Computed values

compound	space group	functional	K_0 [GPa]	measured
CaTiO3	R-3, No. 148	r2SCAN+U	151	CaTiO3 (Pnma): bulk modulus = 175 GPa (ultrasonic interferometry)
MnIn3Al8Sb12	P1, No. 1	r2SCAN+rVV10	53	-